Simulation summary

crystal	symmetry	system	functional	remark	V/N [Å3/atom]	experiment
Co4Ni4AsP3	I4mm	-	HSE06	-	11.1	-
Ba2Cd	C2/m	-	HSE06	-	48.1	Ba2Cd (I4/mmm): volume = 46.23 Å³/atom (diffraction)
hexagonal zinc telluride	P63mc	-1.2% biaxial strain in the (0001) plane	r2SCAN	-	28.1	unstrained ZnTe (P63mc): volume = 27.59 Å³/atom (diffraction)
CaZn4Si3	P4/mmm	-	PBEsol	-	17.1	-
Cd2Zn2S3Se	Amm2	-	r2SCAN	-	23.1	-
half-Heusler lithium zinc arsenide	-	at 1.5 GPa	PBEsol	-	16.5	-
TiCoSi	P-62m	+2.4% uniaxial strain along [11-20]	OFR2	-	12.7	-
Fe2NiZnC	P4/mmm	-	r2SCAN	-	10.9	-
Au5Ag	Cmmm	+0.5% uniaxial strain along [010]	PBEsol	-	16.9	-
BaCaNi	P21/m	-	GAM	-	36.2	-
lanthanum diarsenide	P21/m	-	HSEsol	-	23.5	LaAs2 (Cc): volume = 24.90 Å³/atom (295 K, diffraction)
InGa2Al3As6	Pmm2	-	PET-OMAD-S (machine-learned potential)	-	23.7	-
Cu2InGaSe4	I-4	-	r2SCAN	-	25.2	-
LaFeGe3	I4mm	-2.25% biaxial strain in the (001) plane	PBEsol	-	17.8	unstrained LaFeGe3 (I4mm): volume = 19.01 Å³/atom (295 K, diffraction)
Au3InSb2	I4/mmm	-	TM	-	22.4	-
Nb3Bi	Pm-3n	-	WC	-	19.1	-
Ca2MgCo2	Immm	-	PBEsol	-	19.9	-
SrScPt2Zn	F222	-	r2SCAN	-	21.2	-
MgRuIrSn	Imm2	-	HSE06	-	15.4	-
B2NP	Pmc21	-1.2% biaxial strain in the (100) plane	GFN1-xTB (tight binding)	-	8.6	-
TiNb2	Cmcm	-	PET-MAD-S 1.6 (machine-learned potential)	-	17.8	-
ordered GaP0.4Sb0.6	I-4m2	-	HSEsol	-	24.6	-
Zr2CoAs4	P-4m2	-	r2SCAN	-	17.9	-
BaSrTe2	P4/mmm	-1% uniaxial strain along [001]	r2SCAN	-	40.8	-
rhombohedral dibismuth tritelluride	-	-	LDA	-	32.9	volume = 33.95 Å³/atom (diffraction)
ordered Mg0.5Zn0.5Se	R-3m	-1.2% biaxial strain in the (10-10) plane	PBEsol	-	19.0	-
hydrogen	Pa-3	at 1 GPa	HSE06+D3	doubtful: two programs disagree under rVV10	8.4	-
PtPd2	Cmcm	-3% uniaxial strain along [001]	rev-vdW-DF2	-	15.1	-
Be2Hg4TeSe5	Cm	-3% biaxial strain in the (001) plane	PBEsol	-	23.9	-
D022 niobium trialuminide	I4/mmm	-0.5% uniaxial strain along [100]	PBEsol	-	15.6	-
YSbO3	R3m	at 1.5 GPa	r2SCAN+D3(BJ)-ATM+SOC	-	17.1	-
In2Al5P3As4	R3m	-	PBEsol	-	23.2	-